formula  symmetry  case  theory  result  measured
ZnMn3O7  R-3  -  r2SCAN+U  F_vib including zero-point energy at 50 K 79 meV per atom; F_vib including zero-point energy at 100 K 78 meV per atom; F_vib including zero-point energy at 200 K 73 meV per atom; F_vib including zero-point energy at 298 K 61 meV per atom; F_vib including zero-point energy at 600 K -9 meV per atom; F_vib including zero-point energy at 1000 K -155 meV per atom  -
WMo3S8 (tungsten molybdenum sulfide)  P-6m2, no. 187  S 2p3/2 photoelectron line  HSE06  binding energy below the valence band edge 161.54 eV  -
α-bismuth ferrite  -  -  HSE06  electronic part of the relative permittivity (ε_el) 6.31; n 2.51; birefringence Δn 0.123; normal-incidence reflectance below the band gap 0.185; high-frequency polarizability α_∞ 9.56 Å³ per formula unit  size of the birefringence 0.34 (at 550 nm, optically negative, 297 K, retardation measured on an oblique cut); BiFeO3 (R3c): refractive index 2.91 (at 1550 nm, 298 K, polycrystalline film, spectroscopic ellipsometry)
Gd3ONSe2  C2/m, no. 12  600 K  r2SCAN  lattice thermal conductivity κ_L in the a direction 1.6 W/mK; lattice thermal conductivity along the b axis 2.7 W/mK; κ_ph ∥ c 1.5 W/mK  -